The (10-10) surface of TaFeB (space group No. 189) (5.1-Å-thick slab) was studied in HSE06 hybrid DFT, where its DOS near E_F (about ±0.2 eV) equals 0.143 states/eV per atom, its spin polarization around the Fermi energy equals -0.20 % and its largest atomic spin magnetic moment equals 2.917 μ_B.
Measurements on ZnSnSb2 (I-42d) find a bulk modulus of 52.6 GPa (polycrystal, from pulse-echo speeds of sound extrapolated to zero porosity). Within WC, ZnSnSb2 (space group I-42d) is found to have a bulk modulus B_0 of 48 GPa.
Within GGA-PBEsol, the (100) surface of Ag2Al (space group No. 129) (8.6-Å-thick slab) is found to have a DOS near E_F (about ±0.2 eV) of 0.333 states/eV per atom.
TaNb6Co6 (space group R-3m) was studied in GGA-PBEsol, where its length of lattice vector a equals 4.921 angstrom, its cell length c equals 25.76 angstrom, its crystal density equals 10.07 g/cm3, its mean nearest-neighbor separation equals 2.516 angstrom and its minimum distance between any two atoms equals 2.401 angstrom.
Within PET-MAD-S 1.6 (machine-learned potential), BaSrCa4P4 (space group C2/m) is found to have a bulk modulus B_0 of 40 GPa.
Within DFT-LDA, Zr2PdNi3Al2 (space group No. 156) is found to have a DOS near E_F (about ±0.4 eV) of 0.622 states/eV per atom.
The (100) surface of NbSn2 (space group No. 139) (9.1-Å-thick slab) was studied in HSEsol, where its DOS near E_F (about ±0.2 eV) equals 0.600 states/eV per atom.
Pb2CdS3 (space group No. 71) was studied in WC (remark: doubtful: it includes the strain energy of another functional's geometry), where its formation energy from the elements equals -0.5 eV atom⁻¹.
Within rev-vdW-DF2, Ta4Nb4Mo (space group No. 139) (remark: doubtful: it includes the strain energy of another functional's geometry) is found to have a formation energy from the elements of 0.0 eV atom⁻¹.
The (100) surface of KMnCl3 (space group No. 127) (3.4-Å-thick slab) was studied in HSE06+SOC (remark: not the ground state), where its conduction band minimum below the vacuum level equals 2.5 eV.
A freestanding sheet of Hf2TiS6 was studied in r2SCAN+D3(BJ), where its VBM depth below vacuum equals 6.6 eV.
Ag2GaBO4 (space group No. 82) was studied in r2SCAN+rVV10, where its average electron effective mass equals 0.31 m₀.
The (100) surface of orthorhombic CaPbO3 (11.8-Å-thick slab) was studied in HISS, where its calculated smallest direct gap equals 2.132 eV.
Within r2SCAN meta-GGA, the (100) surface of BaSrBiF2 (space group No. 107) (4.1-Å-thick slab) is found to have an E_vac − E_F of 3.5 eV.
Within r2SCAN meta-GGA, the neutral V_Ta defect in TaCo7 (space group No. 225) (32-atom simulation cell) is found to have a DOS near E_F (about ±0.4 eV) of 0.760 states/eV per atom, a spin polarization around the Fermi energy of -66.87 %, a total spin magnetic moment of the cell of 43.13 μ_B and a largest atomic spin magnetic moment of 2.074 μ_B.
A freestanding sheet of PtSSe (space group No. 164) (1 layer thick) was studied in BEEF-vdW, where its cleavage energy equals 0.2 J m-2.